First-principles data

At the r2SCAN level, SnSrK2S4 in I-42m, tetragonal (under biaxial strain of -4.5% in the (001) plane) (remark: without LO-TO splitting) shows a highest zone-center phonon frequency of 337 cm-1. According to r2SCAN, ZnMgLa2N in P4/mmm, tetragonal (under 3 GPa pressure) has a volume of 21.8 Å³/atom. According to HSE06+D3, SO2 (sulphur dioxide) in Aea2, orthorhombic has a lowest optical phonon at the zone centre (negative if imaginary) of 50.74 cm⁻¹. At the PBEsol level, ordered Ca2SeBr0.5Cl1.5 in Cm, monoclinic shows a volume of 28.0 Å³/atom. According to HLE17, MoCs2F5 in P4/mmm, tetragonal (remark: not the ground state) has a net magnetic moment of 0.38 μB/atom. According to PBEsol, CaKSb in P63/mmc, hexagonal (remark: doubtful) has a mean electronic relative permittivity of 9.012, a mean lattice thermal conductivity at 300 K of 1.736 W/(m K), a lattice thermal conductivity across the c axis at 300 K of 1.859 W/(m K), a lattice thermal conductivity along the c axis at 300 K of 1.489 W/(m K), a mean lattice thermal conductivity at 300 K with a single isotope of each element of 1.745 W/(m K) and a long-wavelength refractive index (mean over directions) of 3.002. According to MACE-MPA-0 (machine-learned potential), InHfSc2C in P4/mmm, tetragonal (uniaxial ε_[110] = +1.5%, ε_⊥ = 0) (remark: without LO-TO splitting) has a highest zone-center phonon frequency of 368 cm-1. At the r2SCAN level, MgGe3S2Se2 in R-3m, rhombohedral (remark: doubtful: two programs disagree under PBEsol) shows a lattice constant c of 37.98 Å. According to SCAN, AgCuFr2SO3 in Cm, monoclinic (remark: doubtful: it includes the strain energy of another functional's geometry) has an energy of mixing from Fr2CuAgO4 and Fr2CuAgS4 in the Amm2 structure of 49.58 meV/atom. At the mBJ level, Hg2Mg3ZnS4Se2 in Pm shows a mean electron effective mass of 0.22 m_e. At the r2SCAN level, Al2Se2Te in I41md, tetragonal shows a calculated band gap of 2.92 eV. According to r²SCAN+SOC, ScAu2Sn in I4/mmm has a volume of 19.5 Å³/atom. At the PBEsol level, Fe3Ti2S4 in Cm, monoclinic shows a formation energy of -0.81 eV/atom. At the PET-OMat-S (machine-learned potential) level, Fe2BaO6 in P-31m, trigonal (remark: not the ground state) shows an elastic constant C44 of 32.79 GPa, a highest zone-centre vibration of the computed cell of 595.8 cm⁻¹, a Poisson's ratio (Hill average) of 0.313, a longitudinal speed of sound in a polycrystal of 5.530 km/s, a transverse speed of sound in a polycrystal of 2.887 km/s and an elastic Debye temperature of 397.6 K. At the rVV10 level, ZrHf2Se2Te4 in P3m1, trigonal shows a volume of 29.6 Å³/atom. At the PET-MAD-S 1.6 (machine-learned potential) level, CdBe3Se2Te2 in R3m, rhombohedral shows a lowest optical phonon at the zone centre (negative if imaginary) of 40.16 cm⁻¹. At the SCAN level, L12 Rh3Ti shows a density of states within about 0.2 eV of the Fermi level of 0.835 states/eV per atom and a mean Fermi velocity of 4.288 10⁵ m/s. At the r2SCAN level, In4Al3P6Sb in Cm shows a static dielectric constant of 11.8. According to r2SCAN, ordered Sn0.5Ge2.5C in Cmm2, orthorhombic (under 8 GPa pressure) (remark: doubtful: the cell's symmetry or starting geometry may have kept it from a lower structure) has a volume of 16.7 Å³/atom. According to r2SCAN, NbPdGa in P-6m2 has a formation energy of -0.44 eV/atom. At the PBEsol level, WMoRu2 in Pmmm (on the lattice of WMoPt2) shows a calculated band gap of 0.00 eV. According to PBEsol, ordered In0.25Al0.75P in P3m1, trigonal (sheared by +4.5% between the [0001] and [1-100] axes) has an energy relative to the unstrained cell of 4.447 meV/atom and a shear stress of 1.463 GPa. At the B3PW91 level, Cu3PS4 (copper thiophosphate) in Pmn21, orthorhombic (under biaxial strain of -0.8% in the (001) plane) shows a calculated smallest direct gap of 2.773 eV. According to PBEsol, ordered Sc0.25In0.25Al0.5N in R-3m, rhombohedral has a hole mass (harmonic mean over directions) of 0.699 m_e, a shear modulus (Hill average) of 148.0 GPa, a Young's modulus (Hill average) of 363.8 GPa, an elastic constant C11 of 443.7 GPa and an elastic constant C12 of 129.9 GPa. According to PBEsol, ScAu3Al2 in P4/mmm has a volume of 16.9 Å³/atom. According to PET-OMat-S (machine-learned potential), ordered Cd0.25Hg0.75Te in I-42m, tetragonal has a lowest optical phonon at the zone centre (negative if imaginary) of 25.18 cm⁻¹. According to rVV10, PtNO2F6 in Cmmm, orthorhombic (remark: without LO-TO splitting) has a highest zone-center phonon frequency of 2312 cm-1. According to r2SCAN, AlB3As4 in R3m, rhombohedral (under 4 GPa pressure) (remark: without LO-TO splitting) has a highest zone-center phonon frequency of 706 cm-1. According to r2SCAN, M'-lutetium tantalate in P2/c, monoclinic (under biaxial strain of +1.2% in the (100) plane) has a volume of 12.1 Å³/atom. Measurements on unstrained LuTaO4 (P2/c) find a volume of 11.92 Å³/atom (diffraction). According to PBEsol, ordered GaAs0.25Sb0.75 in Amm2, orthorhombic has a volume of 27.1 Å³/atom. According to CAM-B3LYP, CdHg3Zn2Se6 in P1 (remark: doubtful: it includes the strain energy of another functional's geometry) has an energy of mixing from Cd2ZnSe3 and Hg2ZnSe3 in the Imm2 structure of 0.220 meV/atom. According to r2SCAN, Rb3InP2 in Ibam (on the lattice of K3InP2) has a mean distance to the nearest neighbour of 2.964 Å and a mean distance from the Rb site to its first shell of neighbours of 3.526 Å.